DFT results

We ran DFT-HSE06 on tetragonal Co3AgAl4 in P4/mmm and found that its volume is 12.5 Å³/atom.

We ran DFT-r2SCAN on CrMoP2 in P-6m2 (P-6m2 order with 6% unlike pairs) and found that its volume is 13.4 Å³/atom.

We ran rVV10 on C8H7ClO2Ru in P-1 (+2% biaxial strain in the (001) plane) (remark: doubtful: the cell isn't fully relaxed) and found that its volume is 11.8 Å³/atom.

We ran BEEF-vdW on Ga2AlP2As in I4/mmm and found that its volume is 17.8 Å³/atom.

When tetragonal Na2AgBiS4 in I-4 is calculated with DFT-r2SCAN, the volume is 27.6 Å³/atom.

When rhombohedral CaAl2P2 in R-3m is calculated with DFT-r2SCAN, the volume is 21.4 Å³/atom.

In experiments on unstrained Zn2SiO4 (Imma), the volume is 9.90 Å³/atom (diffraction). We ran PET-MAD-S 1.6 (machine-learned potential) on Zn2SiO4-V in Imma (-2.4% biaxial strain in the (100) plane) and found that its volume is 9.6 Å³/atom.

When tetragonal CS2 in P42/mnm (at 0.5 GPa) is calculated with r²SCAN+rVV10, the volume is 24.7 Å³/atom.

When tetragonal Zr2WAu in P4/mmm is calculated with DFT-r2SCAN, the volume is 19.3 Å³/atom.

Experiment gives C14H14Cl2N2O4Pt (C2/c) a volume of 10.99 Å³/atom (150 K, diffraction). We ran HSE06+D3 on C14H14Cl2N2O4Pt in C2/c and found that its volume is 10.9 Å³/atom.

We ran PET-OMAD-S (machine-learned potential) on hexagonal W3GaC2 in P63/mmc and found that its volume is 12.2 Å³/atom.

We ran DFT-PBEsol on monoclinic In4SiO8 in C2/m (at 8 GPa) and found that its volume is 11.9 Å³/atom.